## AlB2N2P in Imm2
PET-MAD-S 1.6 (machine-learned potential) results
remark: without LO-TO splitting
top optical phonon: 1291 cm-1

## GaAl3N4 in Pm, Mg substituting for Al (site 1 of 3), 1 in 12
r²SCAN results
lattice constant a: 5.043 Å
lattice constant b: 3.138 Å
lattice constant c: 5.458 Å
mean distance from the doped site to its 4 nearest neighbours: 2.042 Å
change in volume per atom: 1.413 %

## Hf2Ti6C5 in R-3m
SevenNet-l3i5 (machine-learned potential) results
energy of formation: -0.78 eV/atom

## ordered AlP0.75As0.25(11-20) in R3m, 9.8 Å slab
HSE06 results
electron affinity: 4.50 eV

## Mg2ZnO3 in P3m1, In_{Zn} (site 1 of 2), sublattice concentration 1/6
LDA results
lattice constant a: 3.259 Å
lattice constant c: 15.35 Å
mean distance from the doped site to its 4 nearest neighbours: 2.104 Å
change in volume per atom: 2.532 %

## baddeleyite-type HfO2, P_{O} (3-fold site), sublattice concentration 1/16
PBE results
net spin moment of the cell: 1 μB
largest spin moment on one atom: 0.367 μB

## ordered In0.5AlGa0.5O3 in Cm
PBE results
mean distance from Al to its 4 nearest neighbours: 1.796 Å

## Zn2PI in R3m
HSE06@PBE results
calculated band gap: 1.81 eV

## L10 CoPd
rSCAN results
density of states within about 0.4 eV of the Fermi level: 0.889 states/eV per atom
spin polarisation near the Fermi level: -72.74 %
largest spin moment on one atom: 2.120 μB
energy of mixing from Pd and Co in the Fm-3m structure: 52.98 meV/atom
lab value: CoPd (alloy, Fm-3m): ordered moment = 2 μB (for Co, neutron diffuse scattering)

## BiSbSeTe2 in C2/m, sheet, 2 layers
PBE0@PBE results
calculated smallest direct gap: 1.226 eV

## Mg2CrMoO8 in Amm2
WC results
remark: doubtful: it includes the strain energy of another functional's geometry
energy of formation: -2.25 eV/atom

## ordered Al2.5Ga0.5N2P in P31m
PBEsol results
energy of formation: -0.84 eV/atom

## ZrN(10-10) in P6_3/mmc, 8.2 Å slab
PBEsol results
mean distance to the nearest neighbour: 2.230 Å
distance between the film's outermost nuclei: 6.702 Å
shortest distance between two atoms: 2.168 Å

## rock-salt ZnO(110) in Fm-3m, 6.1 Å slab
PBE results
surface energy: 1.32 J/m2

## MnFe in Pm-3m
LDA results
density of states within about 0.2 eV of the Fermi level: 1.194 states/eV per atom
mean Fermi velocity: 2.977 10⁵ m/s
spin polarisation near the Fermi level: 51.88 %
largest spin moment on one atom: 1.616 μB

## wurtzite InP(11-20), 8.4 Å slab
HSE06@PBE results
calculated band gap: 2.11 eV
lab value: InP (P63mc): band gap = 1.42 eV (nanostructure, 300 K, photoluminescence)